Simulation summary

ordered NiP0.5As0.5 (C2/m), (0 1 0) slab, 5.2 Å film by DFT (PBEsol) => average DOS within approximately ±0.2 eV of the Fermi level 0.689 states/eV per atom
wurtzite CdSe (P63mc), (11-20) surface, 6.4 Å film by r2SCAN meta-GGA => average nearest-neighbour interatomic distance 2.605 Å, height difference between the highest and lowest nuclei in the film 4.650 Å, minimum atomic pair distance r_min 2.578 Å
Ag2PdSn (Pmmn) by DFT-LDA => average DOS within approximately ±0.2 eV of the Fermi level 0.333 states/eV per atom
pyrite-type PdSb2, (0 0 1) slab, 12.9 Å film by AM05 => vacuum work function 4.4 eV
NbWS4 (C2/m), isolated sheet, 1 layer by PBE+D3(BJ) => average DOS within approximately ±0.2 eV of the Fermi level 0.458 states/eV per atom
Ru, thin (0001)-oriented layer, about 11 Å thick by optB88-vdW => average DOS within approximately ±0.2 eV of the Fermi level 1.173 states/eV per atom
zinc-blende SiGe (F-43m), neutral Ge vacancy, 32-atom cell, Ge-rich by r²SCAN+rVV10 => formation energy E_f 4.1 eV
ordered In0.5Al0.5N (P3m1) by PET-OMat-S (machine-learned potential) => average volume per atom 13 A^3/atom
ordered Ga0.5Al0.5N (P3m1), (11-20) slab, 4.7 Å film by DFT (PBE) => E_vac − E_CBM 3.8 eV
CuNiTe2, thin (10-10)-oriented layer, about 7 Å thick, with S for the outermost Te by DFT (PBE) => average DOS within approximately ±0.2 eV of the Fermi level 0.748 states/eV per atom
Ni5AuZn6 (Pmmm), Co_Ni defect (next to 4 Ni and 8 Zn), 1 in 10 by r2SCAN meta-GGA => average DOS within approximately ±0.4 eV of the Fermi level 0.369 states/eV per atom
MgCd2S3 (P63mc), In_Cd defect (site 2 of 2), 1 in 12 by DFT (PBEsol) (remark: doubtful: the moment doesn't fit the electron count, so bands are partly filled on this k-mesh) => net spin magnetic moment per cell 0.778 Bohr magnetons, largest local spin magnetic moment μ_spin 0.230 Bohr magnetons
ordered NiGe0.5Si0.5 (P21/m), Zn_Si defect, 1 in 8 by DFT (PBEsol) => lattice parameter along the a axis 5.266 Å, unit cell dimension b 3.328 Å, c 5.711 Å, mean distance between the dopant and its 6 nearest neighbours 2.437 Å, relative change in volume per atom 0.385 %
ordered Na0.5Li0.5Ta0.5Nb0.5O3 (R3) by DFT (PBE) => hole conductivity effective mass (directional harmonic mean) 2.954 m₀, modulus of rigidity (Hill average) 56.39 GPa, VRH-averaged elastic modulus E 142.9 GPa, elastic stiffness c11 187.4 GPa, elastic stiffness c12 50.98 GPa, elastic stiffness c13 60.02 GPa
Mo2C (Pbcn) by DFT (PBE) (remark: doubtful: it includes the strain energy of another functional's geometry) => ΔEf -0.2 eV atom⁻¹ [expt.: formation enthalpy = -52.3 kJ/mol (orthorhombic, 298 K)]
B33 ZrNi (Cmcm), (0 0 1) slab, 8.0 Å film by r2SCAN meta-GGA => vacuum work function 3.9 eV
galena (PbS), (0 0 1) slab, 14.8 Å film by DFT (PBE) => ionisation energy 4.2 eV [expt.: PbS (Fm-3m): ionisation energy = 5 eV (photoemission threshold)]
Sn2SiGeO8 (Pmmm) by r2SCAN meta-GGA (remark: doubtful: the cell and its end members may not have kept one structure) => energy of mixing ΔE_mix (reference states: SnGeO4 and SnSiO4, both in space group Pmmm) -2.628 meV atom⁻¹
Mn2PAsS6 (Cm), isolated sheet, 1 layer by rev-vdW-DF2 => computed band gap 0.2 eV
ordered Sn1.5Ge1.5P4 (P-6) by MACE-MPA-0 (machine-learned potential) => bulk modulus B 28 GPa
MoRe (R-3m) by DFT-LDA (remark: doubtful: it includes the strain energy of another functional's geometry) => ΔEf 0.3 eV atom⁻¹
chalcopyrite CuGaSe2 (I-42d) by DFT (PBE) => ΔEf -0.5 eV atom⁻¹ [expt.: formation enthalpy = -316.6 kJ/mol]
rhombohedral Bi2Se3 (R-3m) by PBE+D3(BJ) => bulk modulus B 40 GPa [expt.: bulk modulus = 53 GPa (rhombohedral tetradymite, 300 K, high-pressure powder XRD)]
FeI2 (P-3m1), sheet, 3 layers by DFT (PBEsol) => vacuum work function 4.8 eV